Relaxed structures from a DFT study of interstitial Ni in MgAl2O4 (Fd-3m)

They can include metastable forms and reference structures, such as a clean host or a free molecule. Learned potentials proposed many of the starting structures, and made any amorphous part.

A periodic cell (Al52Mg26NiO104, charge -1, atomic moments summing to 0.7 μB), relaxed in r2SCAN:
183
Lattice="12.1271 4.0424 0 4.0424 0 12.1271 0 -12.1271 4.0424" pbc="T T T"
Mg 9.077 1.014 1.011
O 1.856 -2.113 1.939
O 9.987 -2.122 1.933
O 4.156 0.104 1.897
O 12.205 0.126 1.932
Al 2.003 -4.022 2.022
Al 8.074 -2.027 2.011
Al 6.063 -0.015 1.993
Al 12.088 2.037 2.037
O 3.927 -4.135 2.096
O 6.161 -1.919 2.118
O 7.965 -0.115 2.128
O 10.179 2.161 2.126
Mg 7.057 -5.054 3.017
Mg 3.029 -1.008 3.006
Mg 11.105 -1.006 3.049
O 6.158 -8.215 3.93
O 3.939 -5.947 3.877
O 11.996 -5.95 3.93
O 2.129 -4.146 3.905
O 10.204 -4.145 3.935
O 7.958 -1.913 3.928
O 6.161 -0.118 3.922
O 11.979 2.157 3.931
Al 8.069 -8.084 4.04
Al 2.033 -6.077 3.994
Al 4.029 -4.038 4.014
Al 12.124 -4.04 4.039
Al 6.046 -2.026 4.022
Al 8.064 0.005 4.029
Al 10.065 2.068 4.017
O 4.158 -10.236 4.132
O 1.909 -8.001 4.102
Al 10.089 -6.047 4.057
O 5.935 -3.932 4.134
O 4.138 -2.128 4.132
O 12.252 -2.127 4.132
O 1.903 0.092 4.13
O 9.971 0.157 4.11
O 8.155 1.924 4.143
O 9.98 -7.952 4.155
O 8.171 -6.165 4.15
Mg 5.019 -7.08 5.012
Mg 9.063 -3.05 5.041
Mg 5.047 1.007 5.036
Mg 13.155 1.052 5.008
Mg 0.974 -11.098 5.061
O 2.004 -6.206 5.835
O 5.959 -10.235 5.937
O 8.172 -7.969 5.94
O 4.113 -3.933 5.932
O 12.254 -3.928 5.92
O 5.931 -2.141 5.934
O 8.185 0.118 5.945
O 9.97 1.96 5.92
Al 4.046 -10.124 6.042
Al 2.038 -8.102 6.018
O 9.977 -6.143 5.962
Al 6.014 -4.058 6.043
Al 4.029 -2.023 6.05
Al 2.025 -0.002 6.043
Al 10.144 0.087 5.978
O 2.139 -10.016 6.144
O 3.951 -8.23 6.137
Al 10.087 -8.047 6.062
Al 8.046 -6.067 6.061
O 6.113 -5.957 6.132
Al 12.203 -2.007 6.052
O 10.206 -1.833 6.068
O 12.019 -0.048 6.109
O 11.988 -8.18 6.174
O 7.927 -4.158 6.182
O 2.136 -1.895 6.161
O 3.941 -0.109 6.159
Mg 7.004 -0.992 7.043
Mg 7.048 -9.084 7.056
Mg 2.953 -5.062 7.069
Mg 11.111 -4.968 7.144
O 12.552 -1.765 7.825
O 3.938 -10.032 7.945
O 2.177 -8.249 7.92
O 7.822 -6.044 7.95
O 6.089 -4.176 7.95
Al 9.842 -1.805 7.857
O 10.212 -0.019 7.899
O 10.183 -8.164 7.967
O 3.954 -1.876 7.963
Al 2.019 -10.131 8.059
Al 4.033 -8.124 8.063
Al 12.107 -8.066 8.082
Al 5.978 -6.095 8.05
Al 7.966 -4.128 8.112
Al 4.039 0.016 8.071
Al 12.208 0.009 8.062
Al 14.171 2.058 8.094
O 5.899 -8.006 8.185
O 4.093 -6.195 8.188
O 12.241 -6.185 8.191
O 8.098 -2.151 8.203
O 5.94 0.129 8.191
O 14.138 0.218 8.22
O 12.257 1.93 8.187
O 9.727 -4.405 8.359
Ni 11.167 -3.002 8.997
Mg 9.076 -7.009 9.073
Mg 5.023 -3.03 9.092
Mg 13.382 -3.034 9.087
Mg 9.073 1.021 9.102
O 4.11 -7.991 9.993
O 12.241 -7.976 9.99
O 5.901 -6.202 9.988
O 14.073 -6.212 9.972
O 7.942 -3.986 10.047
O 4.13 0.129 9.988
O 12.257 0.134 9.981
O 14.041 1.954 10.02
Al 8.063 -10.089 10.093
Al 6.033 -8.094 10.095
Al 4.034 -6.061 10.125
Al 12.147 -6.058 10.112
Al 6.032 0.016 10.111
Al 14.165 0.033 10.118
Al 12.133 2.022 10.102
O 6.153 -9.997 10.211
O 7.953 -8.181 10.204
O 3.948 -4.137 10.248
Al 7.974 -2.055 10.181
O 6.1 -1.885 10.233
O 7.941 -0.122 10.212
O 10.214 2.116 10.213
O 10.213 -6.028 10.314
Al 9.775 -4.194 10.254
O 12.234 -4.212 10.269
O 14.305 -1.874 10.264
O 9.736 -2.294 10.44
Mg 11.121 -1.094 11.025
Mg 2.994 -9.105 11.12
Mg 11.12 -9.094 11.106
Mg 15.152 3.064 11.134
Mg 6.939 -5.129 11.201
O 7.956 -9.993 12.008
O 6.155 -8.19 12.009
O 14.267 -8.181 12.007
O 12.05 -5.991 12.046
O 3.943 -5.944 12.048
O 6.127 -0.072 12.013
O 14.255 -0.097 12.037
O 12.012 2.133 12.015
Al 6.044 -10.096 12.124
Al 8.075 -8.089 12.119
O 10.212 -4.258 12.082
Al 12.146 -4.059 12.118
O 7.837 -1.891 12.099
Al 8.069 -0.01 12.123
Al 10.112 1.99 12.117
O 4.138 -10.205 12.235
O 8.188 -6.193 12.24
Al 10.15 -6.134 12.179
Al 4.018 -4.033 12.153
O 12.242 -2.142 12.249
Al 5.993 -1.986 12.161
Al 14.146 -2.015 12.15
O 10.003 0.084 12.211
O 9.988 -8.019 12.259
O 5.905 -3.91 12.269
O 14.07 -3.925 12.278
O 4.11 -2.112 12.262
Mg 9.095 -3.005 13.07
Mg 5.034 -7.094 13.154
Mg 13.152 -7.096 13.161
O 5.936 -10.207 14.026
O 8.179 -7.99 14.032
O 12.235 -3.936 14.043
O 9.991 -6.212 14.057
Al 8.083 -6.059 14.127
Al 4.022 -10.099 14.152
Al 10.089 -8.113 14.161
O 6.168 -5.946 14.226
Al 14.14 -4.037 14.159
O 3.92 -8.198 14.268
O 12.005 -8.199 14.263
O 14.246 -5.949 14.268
Mg 7.075 -9.122 15.147

A periodic cell (Al52Mg26NiO104, charge +4), relaxed in r2SCAN:
183
Lattice="12.1271 4.0424 0 4.0424 0 12.1271 0 -12.1271 4.0424" pbc="T T T"
Al 6.044 1.995 0.086
Mg 9.084 1.007 0.99
O 1.893 -2.129 1.923
O 9.992 -2.123 1.907
O 4.169 0.121 1.929
O 12.212 0.123 1.91
Al 2.003 -4.047 2.024
Al 8.096 -2.008 2.016
Al 6.07 0.007 2.046
Al 12.133 2.025 2.006
O 3.929 -4.175 2.111
O 6.192 -1.891 2.136
O 10.189 2.167 2.118
O 7.994 -0.086 2.16
Mg 7.086 -5.05 3.016
Mg 3.035 -1.008 3.012
Mg 11.117 -1.012 3.025
O 6.154 -8.248 3.912
O 3.93 -5.967 3.916
O 12.004 -5.966 3.932
O 2.113 -4.164 3.924
O 10.211 -4.161 3.925
Al 10.128 2.013 3.937
O 11.999 2.137 3.933
Al 8.087 -8.084 4.041
Al 2.013 -6.07 4.037
Al 10.095 -6.062 4.026
Al 4.022 -4.052 4.023
Al 12.125 -4.046 4.038
Al 6.048 -2.044 4.007
O 7.99 -1.895 3.954
O 6.197 -0.1 3.973
Al 8.082 -0.016 4.048
O 9.987 -7.981 4.142
O 8.177 -6.181 4.148
O 5.937 -3.952 4.109
O 4.135 -2.142 4.115
O 1.948 0.127 4.139
O 4.17 -10.21 4.168
O 1.905 -7.977 4.152
O 12.216 -2.131 4.161
O 10.015 0.153 4.202
O 8.252 1.916 4.211
Mg 5.037 -7.087 5.042
Mg 9.114 -3.033 5.043
Mg 1.002 -11.1 5.078
Mg 5.054 1.032 5.06
Mg 13.133 1.018 5.06
O 4.123 -3.946 5.928
O 5.894 -2.187 5.878
O 5.967 -10.214 5.992
Al 10.099 -8.062 6.026
O 8.195 -7.978 5.964
O 1.901 -6.172 5.963
O 9.972 -6.18 5.965
Al 8.055 -6.04 6.027
Al 6.024 -4.067 6.016
O 12.223 -3.919 5.963
Al 4.023 -2.04 6.017
Al 10.153 -0.021 6.043
Al 4.042 -10.097 6.085
Al 2.028 -8.081 6.065
O 6.149 -5.949 6.147
Al 12.145 -2.027 6.056
O 8.225 0.122 6.063
O 2.139 -9.985 6.181
O 3.942 -8.189 6.185
O 11.98 -8.174 6.201
O 7.952 -4.107 6.157
O 2.136 -1.902 6.174
O 10.193 -1.881 6.241
O 3.967 -0.111 6.184
O 12.015 -0.12 6.198
O 10.026 1.927 6.2
Mg 6.96 -1.126 6.917
Mg 7.087 -9.1 7.092
Mg 3.032 -5.055 7.07
Mg 11.127 -5.07 7.054
O 7.906 -5.889 7.909
O 6.151 -4.109 7.948
O 3.951 -9.975 7.989
O 2.139 -8.177 7.981
O 3.977 -1.898 7.958
O 11.968 -1.887 8.01
O 10.213 0.13 8.004
Al 2.047 -10.084 8.081
Al 4.047 -8.076 8.089
Al 12.2 -8.065 8.063
Al 6.029 -6.039 8.064
Al 8.028 -4.022 8.053
Al 10.125 -2.147 8.1
Al 4.028 -0.009 8.077
Al 12.17 -0.02 8.104
Ni 10.169 2.024 8.143
Al 14.225 2.048 8.055
O 10.214 -8.218 8.167
O 5.991 -7.968 8.218
O 4.159 -6.166 8.205
O 12.254 -6.156 8.187
O 9.953 -3.975 8.187
O 8.216 -1.969 8.203
O 6.155 0.145 8.205
O 14.021 0.167 8.164
O 12.035 1.902 8.214
Mg 8.317 0.234 8.527
Mg 8.933 -6.955 8.985
Mg 5.05 -3.028 9.114
Mg 13.142 -3.031 9.101
O 14.02 1.943 9.937
O 4.185 -7.971 10.014
O 12.317 -7.933 9.969
O 5.988 -6.168 10.003
O 14.076 -6.149 9.992
O 8.184 -3.932 9.966
O 9.987 -2.136 9.977
O 4.179 0.096 9.962
O 12.26 0.113 9.994
O 10.242 2.143 10.007
Al 2.045 -12.115 10.097
Al 8.067 -10.105 10.093
Al 6.067 -8.057 10.103
Al 4.045 -6.054 10.113
Al 12.203 -6.03 10.089
Al 10.094 -4.035 10.098
Al 14.156 -0.001 10.108
Al 12.16 2.026 10.131
O 8.082 -8.203 10.245
O 10.213 -6.114 10.241
O 11.977 -4.162 10.189
O 3.923 -4.143 10.209
Al 8.066 -2.045 10.191
O 6.168 -1.919 10.241
O 14.261 -1.902 10.199
Al 6.044 -0.008 10.189
O 6.227 -9.993 10.274
Mg 10.539 -8.309 10.334
O 7.951 -0.142 10.306
Mg 3.036 -9.072 11.12
Mg 7.073 -5.035 11.145
Mg 11.099 -0.984 11.1
Mg 15.162 3.04 11.099
O 8.222 -10.005 12.046
O 6.22 -8.228 12.036
O 14.266 -8.201 12.011
O 3.93 -5.949 12.011
O 12.002 -5.932 12.005
O 10.192 -4.12 11.982
O 14.255 -0.092 12.005
O 11.97 2.112 11.991
Al 4.035 -4.035 12.129
Al 12.141 -4.005 12.118
Al 14.146 -2.005 12.12
O 7.968 -1.927 12.06
O 6.157 -0.11 12.061
O 4.148 -10.243 12.222
Al 5.963 -10.087 12.157
O 10.028 -8.209 12.232
Al 8.063 -8.058 12.173
O 8.259 -6.203 12.213
Al 10.127 -5.938 12.15
O 5.94 -3.93 12.247
O 14.03 -3.918 12.221
O 4.137 -2.117 12.239
O 12.23 -2.111 12.222
Al 6.051 -2.025 12.155
Al 8.088 0.004 12.162
O 10.006 0.122 12.255
Mg 5.036 -7.072 13.14
Mg 13.118 -7.085 13.113
Mg 9.099 -3.015 13.175
O 5.952 -10.213 14.033
O 8.218 -7.968 14.033
O 10.028 -6.202 13.989
O 12.226 -3.919 14.021
Al 14.143 -4.04 14.138
Al 4.021 -10.108 14.164
O 3.926 -8.209 14.245
Al 10.126 -8.065 14.188
Al 8.07 -6.063 14.162
O 6.171 -5.965 14.241
O 14.249 -5.964 14.243
O 12.02 -8.189 14.275
Mg 7.091 -9.103 15.164

A periodic cell (Al24Mg12NiO48, charge +4), relaxed in r2SCAN with forces of up to 0.13 eV/Å left:
85
Lattice="-8.0847 -4.0424 4.0424 -4.0424 4.0424 8.0847 -4.0424 8.0847 -4.0424" pbc="T T T"
Al -2.043 4.046 -2.006
Al -4.033 6.113 -1.982
O -5.941 6.224 -1.863
O -9.95 4.039 -0.073
O -4.169 6.284 -0.06
O -6.2 8.058 -0.06
Al -2.065 1.98 -0.011
Al -8.064 3.97 0.021
Al -6.006 6.065 0.03
O -3.987 1.809 0.124
O -6.192 4.21 0.114
O -7.965 6.207 0.117
Mg -7.06 0.953 1.025
Mg -11.121 5.087 1.059
Mg -6.877 9.463 1.222
O -2.181 1.875 1.896
O -7.97 4.208 1.892
O -6.173 5.972 1.913
O -8.149 8.054 1.883
Al -1.997 0.007 1.996
O -10.221 1.943 1.957
Al -4.072 2.03 1.961
Al -6.064 4.045 2.02
O -8.219 -0.149 2.141
O -5.956 2.119 2.126
O -4.157 3.884 2.148
Al -8.056 6.062 2.079
O -9.948 6.219 2.143
O -3.975 0.039 2.156
O -12.268 3.999 2.21
Mg -5.234 -1.373 2.803
Mg -9.054 3.037 3.032
Mg -5.07 7.139 3.014
O -8.22 -1.95 3.91
O -10.077 -0.152 3.939
O -4.162 1.885 3.923
O -5.937 3.881 3.926
O -8.144 6.282 3.916
O -9.916 8.039 3.899
Al -8.238 -0.057 4.016
Ni -4.046 0.004 4.041
Al -6.122 2.024 4.009
Al -4.067 4.124 4.02
O -5.926 0.03 4.096
O -7.96 1.807 4.097
Al -11.983 4.105 4.064
O -10.142 4.201 4.142
Al -10.066 6.111 4.051
O -11.998 6 4.172
Al -8.063 8.147 4.187
O -6.188 8.242 4.169
O -7.956 10.041 4.168
Mg -11.163 1.014 5.049
Mg -7.077 5.054 5.006
Mg -11.061 9.126 5.047
O -7.946 0.049 5.869
O -6.189 1.868 5.902
O -3.972 4.048 5.904
O -11.997 4.2 5.94
O -10.169 5.985 5.949
Al -8.097 1.978 6.02
Al -10.089 4.045 6.043
O -7.988 8.244 6.027
Al -6.088 0 6.082
O -9.993 2.106 6.124
O -8.185 3.888 6.095
Al -12.034 6.117 6.106
O -6.005 6.149 6.176
O -12.203 8.093 6.222
O -13.875 6.293 6.332
Mg -9.093 -1.036 7.022
Mg -5.109 3.005 7.075
Mg -9.095 7.08 7.117
Al -8.109 3.988 7.933
Al -10.152 1.975 7.99
O -8.215 2.093 7.958
O -9.983 3.892 7.955
O -12.173 6.187 8.036
O -12.082 1.906 8.13
O -10.266 0.01 8.157
O -6.256 4.094 8.222
Al -14.104 6.117 8.177
O -10.383 1.802 9.836
Al -10.109 0.005 10.105
Al -12.223 1.977 10.061

A periodic cell (Al24Mg12NiO48), relaxed in r2SCAN with forces of up to 0.13 eV/Å left:
85
Lattice="-8.0847 -4.0424 4.0424 -4.0424 4.0424 8.0847 -4.0424 8.0847 -4.0424" pbc="T T T"
Al -4.134 6.102 -1.987
O -6.019 6.203 -1.904
O -9.981 3.925 -0.121
O -6.038 8.021 -0.093
Al -2.003 2.01 -0.001
Al -8.075 4.087 -0.006
Al -6.129 6.109 0.019
O -4.295 6.204 -0.036
O -3.948 1.913 0.088
O -6.17 4.194 0.093
O -8 5.981 0.122
Mg -6.97 0.882 0.875
Mg -7.109 9.128 1.044
Mg -11.066 4.991 1.094
O -9.998 1.758 1.788
O -3.981 0.133 1.886
O -2.17 1.936 1.896
O -7.9 4.208 1.884
O -6.192 5.995 1.928
Al -2.088 0.033 2.033
Al -4.056 2.044 1.982
Al -6.018 4.124 1.995
O -8.113 -0.097 2.135
O -6.072 2.143 2.118
O -4.147 3.947 2.086
O -12.382 4.019 2.142
Al -8.098 6.068 2.063
Al -10.083 8.085 2.056
O -9.992 6.201 2.172
O -8.19 7.994 2.169
Mg -8.236 2.428 2.433
Mg -5.055 -1.015 3.024
Ni -10.274 3.026 3.025
Mg -5.045 7.059 3.03
O -8.149 -1.949 3.938
O -9.948 -0.152 3.918
O -4.151 2.137 3.892
O -5.919 3.933 3.916
Al -4.025 4.05 4.025
O -8.192 6.202 3.971
O -9.98 7.995 3.975
Al -8.028 -0.054 4.084
Al -6.003 2.004 4.102
Al -12.225 4.104 4.091
Al -10.106 6.103 4.083
Al -8.071 8.094 4.069
O -6.178 8.154 4.13
O -6.113 0.089 4.186
O -7.867 1.845 4.198
O -12.05 6.002 4.194
O -7.955 10.021 4.204
O -10.258 4.29 4.271
Mg -11.073 1.067 4.951
Mg -7.078 5.028 5.024
Mg -11.128 9.091 5.061
O -3.916 4.132 5.945
O -7.944 0.09 5.977
O -6.122 1.909 5.989
O -12.032 4.182 6.006
O -10.22 5.989 6.013
Al -6.041 8.029 6.047
O -7.951 8.242 5.991
Al -8.067 2.011 6.051
Al -10.084 4.034 6.056
Al -12.105 6.08 6.09
Al -14.137 8.078 6.068
O -9.976 2.105 6.166
O -8.164 3.914 6.163
O -14.023 6.168 6.195
O -5.917 6.152 6.158
O -12.233 7.977 6.191
Mg -9.103 -1.02 7.055
Mg -5.032 3.051 7.112
Mg -9.086 7.117 7.081
O -9.936 3.869 7.921
O -8.17 2.11 7.961
O -12.19 6.188 8.045
Al -10.073 1.98 8.056
Al -8.06 4.028 8.051
Al -14.137 6.044 8.062
O -10.209 0.09 8.191
O -11.992 1.91 8.191
O -6.189 4.162 8.19
O -10.189 1.898 9.976
Al -12.088 1.997 10.11

A periodic cell (Al52Mg26NiO104, charge +1, atomic moments summing to 1 μB), relaxed in r2SCAN:
183
Lattice="12.1271 4.0424 0 4.0424 0 12.1271 0 -12.1271 4.0424" pbc="T T T"
Mg 9.103 1.037 0.997
O 1.914 -2.125 1.9
O 9.98 -2.11 1.888
O 4.128 0.129 1.884
O 12.242 0.121 1.9
Al 2.021 -4.041 2.014
Al 8.024 -1.977 1.954
Al 6.032 0.027 1.995
Al 12.136 2.03 2.011
O 3.924 -4.152 2.128
O 6.117 -1.88 2.079
O 7.939 -0.056 2.078
O 10.226 2.152 2.127
Mg 3.044 -1.013 3.014
Mg 11.135 -0.994 3.017
Mg 7.094 -5.022 3.053
O 7.826 -1.793 3.823
O 6.178 -8.178 3.935
O 3.922 -5.956 3.931
O 12.023 -5.954 3.923
O 2.125 -4.155 3.931
O 6.115 -0.058 3.9
O 12.021 2.124 3.927
Al 8.086 -8.076 4.042
Al 2.031 -6.061 4.037
Al 10.115 -6.079 4.015
O 10.268 -4.14 3.967
Al 4.036 -4.042 4.04
Al 12.169 -4.045 4.01
Al 6.009 -1.999 4.022
Al 8.025 0.071 3.999
Al 10.104 2.04 4.034
O 4.139 -10.201 4.138
O 5.935 -3.923 4.144
O 9.984 0.142 4.127
O 8.188 1.95 4.142
O 1.907 -7.989 4.174
O 10.018 -7.948 4.181
O 8.21 -6.167 4.171
O 4.13 -2.133 4.153
O 12.265 -2.132 4.151
O 1.949 0.073 4.178
Ni 9.437 -2.39 4.387
Mg 1.028 -11.128 5.031
Mg 5.028 -7.083 5.047
Mg 5.036 1.021 5.072
Mg 13.149 1.017 5.053
O 5.934 -10.19 5.933
Mg 9.784 -3.923 5.946
O 5.937 -2.13 5.943
O 8.19 0.123 5.925
O 9.993 1.928 5.945
O 8.221 -7.957 5.969
O 1.905 -6.195 5.969
O 10.013 -6.04 5.981
Al 6.053 -4.034 6.049
O 4.142 -3.938 5.951
O 12.148 -3.946 5.967
Al 10.095 0.028 6.039
Al 4.03 -10.099 6.051
Al 2.021 -8.099 6.08
Al 10.125 -8.076 6.08
Al 8.011 -6.098 6.083
Al 4.041 -2.028 6.072
Al 12.164 -1.99 6.063
Al 2.042 -0.022 6.089
O 2.103 -10.001 6.191
O 3.914 -8.196 6.18
O 12.028 -8.166 6.19
O 6.136 -5.972 6.178
O 7.926 -4.205 6.22
O 2.136 -1.925 6.189
O 10.257 -1.945 6.15
O 3.942 -0.12 6.188
O 12.01 -0.101 6.165
Mg 7.093 -1.031 7.041
Mg 7.054 -9.08 7.062
Mg 3.031 -5.05 7.079
Mg 11.327 -5.209 7.223
O 3.934 -9.994 7.973
O 2.103 -8.215 7.984
O 10.239 -8.169 7.978
O 7.942 -5.98 7.997
O 6.136 -4.164 7.986
O 3.931 -1.917 7.984
O 12.013 -1.904 7.971
O 10.202 -0.114 7.95
Al 2.07 -10.144 8.122
Al 4.03 -8.088 8.092
Al 12.169 -8.133 8.121
Al 6.03 -6.075 8.093
Al 8.009 -4.067 8.115
O 10.013 -3.965 8.056
Al 10.108 -1.996 8.097
Al 4.053 -0.01 8.087
Al 12.127 0.012 8.085
Al 14.151 2.021 8.094
O 5.936 -7.978 8.198
O 4.129 -6.183 8.202
O 8.205 -2.156 8.185
O 5.968 0.102 8.185
O 14.032 0.109 8.198
O 12.234 1.911 8.201
O 12.328 -6.267 8.29
Mg 9.088 -7.084 9.105
Mg 5.037 -3.03 9.102
Mg 13.142 -3.018 9.102
Mg 9.098 1.023 9.09
O 4.142 -7.975 10
O 12.261 -8.012 10.034
O 5.939 -6.175 10.001
O 14.075 -6.199 10.036
O 8.219 -3.957 9.975
O 10.012 -2.167 9.966
O 4.157 0.11 9.996
O 12.224 0.116 9.993
O 14.033 1.914 10.004
Al 8.078 -10.093 10.105
Al 6.055 -8.084 10.11
Al 4.033 -6.061 10.112
Al 10.121 -4.067 10.098
Al 8.086 -2.026 10.095
Al 6.073 -0.006 10.088
Al 14.142 0.006 10.108
Al 12.125 2.031 10.108
O 6.172 -9.991 10.218
O 7.969 -8.189 10.222
Al 12.164 -6.101 10.157
O 10.237 -5.962 10.198
O 3.924 -4.151 10.217
O 12.021 -4.173 10.19
O 6.183 -1.922 10.201
O 14.252 -1.903 10.217
O 7.988 -0.118 10.196
O 10.217 2.15 10.21
Mg 3.044 -9.093 11.133
Mg 11.109 -9.101 11.133
Mg 7.071 -5.058 11.111
Mg 11.096 -1.002 11.102
Mg 15.159 3.038 11.116
O 7.981 -9.989 12.014
O 6.174 -8.194 12.02
O 14.267 -8.202 12.037
O 3.925 -5.949 12.018
O 12.022 -5.948 12.029
O 10.219 -4.155 12.001
O 7.981 -1.916 11.993
O 6.18 -0.116 11.994
O 14.253 -0.1 12.015
O 12.019 2.154 12.016
Al 6.071 -10.109 12.125
Al 8.085 -8.078 12.129
Al 10.107 -6.059 12.132
Al 4.04 -4.037 12.12
Al 12.124 -4.037 12.118
Al 6.069 -2.023 12.114
Al 14.143 -2.006 12.114
Al 8.082 0.007 12.106
O 4.16 -10.22 12.242
O 10 -7.962 12.24
O 8.2 -6.164 12.233
O 5.955 -3.931 12.227
O 14.032 -3.924 12.226
O 4.155 -2.121 12.231
O 12.223 -2.126 12.204
O 9.981 0.131 12.21
Mg 5.055 -7.065 13.125
Mg 13.146 -7.072 13.138
Mg 9.079 -3.046 13.117
O 5.961 -10.217 14.034
O 8.199 -7.961 14.039
O 10.005 -6.154 14.045
O 12.234 -3.906 14.03
Al 4.054 -10.109 14.137
Al 8.089 -6.055 14.146
Al 14.143 -4.024 14.119
O 3.93 -8.186 14.248
Al 10.112 -8.065 14.15
O 12.028 -8.18 14.265
O 6.172 -5.956 14.255
O 14.254 -5.932 14.262
Mg 7.074 -9.085 15.145
Al 10.098 -10.09 16.159

A periodic cell (Al24Mg12NiO48, charge +1, atomic moments summing to 1 μB), relaxed in r2SCAN with forces of up to 0.14 eV/Å left:
85
Lattice="-8.0847 -4.0424 4.0424 -4.0424 4.0424 8.0847 -4.0424 8.0847 -4.0424" pbc="T T T"
Al -4.038 6.074 -2.004
O -5.957 6.204 -1.887
O -9.993 3.914 -0.125
O -4.144 6.189 -0.109
Al -2.018 2.008 0.009
Al -8.074 4.035 0
Al -6.05 6.041 -0.014
O -5.936 7.988 0.042
O -3.919 1.889 0.099
O -6.165 4.16 0.108
O -7.957 5.952 0.112
Mg -7.224 9.232 0.882
Mg -7.102 0.951 0.975
Mg -11.102 5.046 1.014
O -3.918 0.105 1.93
O -10.21 1.919 1.926
O -2.137 1.901 1.93
O -7.977 4.154 1.904
O -6.177 5.969 1.933
Al -2.021 0.014 2.023
Al -4.07 2.022 1.978
Al -6.072 4.018 2.014
Al -8.102 6.044 2.013
O -8.197 -0.138 2.143
Al -10.104 0.01 2.056
O -5.988 2.114 2.083
O -4.178 3.929 2.113
O -9.971 6.191 2.117
O -8.087 7.988 2.128
O -12.245 3.954 2.155
Mg -5.69 7.915 2.223
Mg -5.042 -1.026 3.026
Mg -9.065 3.017 3.035
O -4.228 2.163 3.849
Ni -5.569 6.351 3.828
O -8.196 -1.936 3.941
O -10.007 -0.131 3.944
O -5.997 3.898 3.922
O -8.186 6.189 3.93
O -9.977 7.991 3.914
Al -8.085 -0.02 4.044
Al -6.104 2.005 4.003
Al -4.027 4.016 4.03
Al -12.048 4.055 4.024
Al -10.077 6.066 4.043
O -6.156 0.096 4.145
O -10.163 4.156 4.145
O -11.966 5.965 4.143
Al -8.12 8.115 4.079
O -7.98 1.881 4.154
O -6.23 8.239 4.154
O -7.985 10.024 4.179
Mg -11.129 1.023 5.077
Mg -7.141 4.989 5.083
Mg -11.099 9.089 5.068
O -7.959 0.089 5.945
O -6.155 1.892 5.937
O -11.947 4.184 5.925
Al -6.062 0.002 6.049
O -3.907 4.083 5.968
O -10.162 5.96 5.953
O -7.977 8.207 5.974
Al -8.078 1.99 6.07
Al -10.093 4.009 6.086
Al -12.04 6.083 6.061
O -5.932 6.161 6.131
Al -14.13 8.054 6.053
O -9.972 2.098 6.184
O -8.194 3.888 6.196
O -14.02 6.028 6.172
O -12.226 7.947 6.171
Mg -9.063 -1.031 7.059
Mg -5.074 3.025 7.083
Mg -9.075 7.073 7.097
O -8.174 2.098 7.987
O -9.971 3.899 7.99
O -12.235 6.172 7.971
Al -10.073 1.983 8.089
Al -8.081 4.012 8.096
Al -14.149 6.095 8.126
O -10.18 0.027 8.212
O -6.172 4.149 8.203
O -11.899 1.805 8.255
O -10.174 1.864 10.022
Al -12.068 1.98 10.141
